Computed values

monoclinic LiSm2FeO6 in P21/c; r²SCAN; average volume per atom 10.9 Å3/atom
tetragonal SrLa2Te4 in I-42d; HSE06; average volume per atom 33.1 Å3/atom
rhombohedral CaC2O2N2 in R3c; r²SCAN+rVV10; average volume per atom 10.8 Å3/atom
hexagonal Sc4SbTe3 in P63/mmc; r²SCAN; average volume per atom 25.7 Å3/atom
RuZn3 in I4/mmm; r²SCAN; average volume per atom 13.5 Å3/atom [lab value: volume 13.80 Å³/atom (293 K, diffraction)]
orthorhombic BaLaGaO4 in P212121; HSE06; average volume per atom 15.3 Å3/atom [lab value: volume 15.42 Å³/atom (diffraction)]
hexagonal MnCuGa in P63/mmc; r²SCAN; average volume per atom 13.8 Å3/atom
cubic Mg16InAl12 in I-43m; r²SCAN; average volume per atom 19.8 Å3/atom
monoclinic Hg2CdTe3 in Cc; HSE06+D3; average volume per atom 33.5 Å3/atom
orthorhombic CaRhCu in Ima2; r²SCAN; average volume per atom 18.5 Å3/atom
tetragonal AgZn2AlSe4 in I-4; HSE06; average volume per atom 23.9 Å3/atom
orthorhombic Mg2CdSe3 in Cmc21; r²SCANh; average volume per atom 27.0 Å3/atom